Calculated properties

When Sr3Rh7Cu2 [R-3m] is calculated with r2SCAN, the a is 5.376 angstrom, the c-axis length is 25.54 angstrom, the mass per unit volume is 8.654 g/cm^3, the average distance from each atom to its closest neighbor is 2.710 angstrom, the shortest center-to-vertex distance in the Rh coordination polyhedron is 2.563 angstrom and the longest Rh bond length in the first coordination shell is 2.710 angstrom.
We ran PBEsol on Al2CoRh2MnTi2 [P-4m2] and found that its a is 4.178 angstrom, its c-axis length is 5.929 angstrom, its mass per unit volume is 7.532 g/cm^3 and its average distance from each atom to its closest neighbor is 2.550 angstrom.
We ran PBEsol on Ni2Co7 [Immm] (+2% biaxial strain in the (100) plane) and found that its a is 2.417 angstrom, its lattice constant b is 3.541 angstrom, its c-axis length is 22.50 angstrom, its mass per unit volume is 9.137 g/cm^3, its average distance from each atom to its closest neighbor is 2.417 angstrom and its shortest center-to-vertex distance in the Co coordination polyhedron is 2.417 angstrom.
When Bi2GaLa [P6/mmm] is calculated with r2SCAN, the a is 13.69 angstrom, the c-axis length is 4.388 angstrom, the mass per unit volume is 8.769 g/cm^3 and the average distance from each atom to its closest neighbor is 3.019 angstrom. Measurements on it find a = 13.548, c = 4.394 Å (295 K, diffraction).
We ran HSE06 on Bi2Ba4S [I4/mmm] and found that its a is 5.826 angstrom, its c-axis length is 18.43 angstrom, its mass per unit volume is 5.305 g/cm^3, its average distance from each atom to its closest neighbor is 3.181 angstrom, its shortest center-to-vertex distance in the Bi coordination polyhedron is 3.492 angstrom and its longest Bi bond length in the first coordination shell is 4.201 angstrom.
We ran r2SCAN on InZnPd2Pt4Mg8 [P2/m] and found that its a is 7.821 angstrom, its lattice constant b is 4.509 angstrom, its c-axis length is 7.857 angstrom, its mass per unit volume is 8.700 g/cm^3, its average distance from each atom to its closest neighbor is 2.707 angstrom and its β angle of the conventional unit cell is 109.6 degrees.
We ran r2SCAN on UNa4O5 [I4/m] (uniaxially strained by +1.5% along [001]) and found that its a is 7.449 angstrom, its c-axis length is 4.702 angstrom, its mass per unit volume is 5.219 g/cm^3, its average distance from each atom to its closest neighbor is 2.177 angstrom, its shortest center-to-vertex distance in the O coordination polyhedron is 2.019 angstrom and its longest O bond length in the first coordination shell is 2.368 angstrom. Experimentally, unstrained UNa4O5 (I4/m) has a = 7.549, c = 4.637 Å (300 K, powder X-ray diffraction).
We ran r2SCAN on Pd2VTi2Zr3 [C2] and found that its a is 7.447 angstrom, its lattice constant b is 7.414 angstrom, its c-axis length is 5.173 angstrom, its mass per unit volume is 7.364 g/cm^3, its average distance from each atom to its closest neighbor is 2.662 angstrom and its β angle of the conventional unit cell is 90.75 degrees.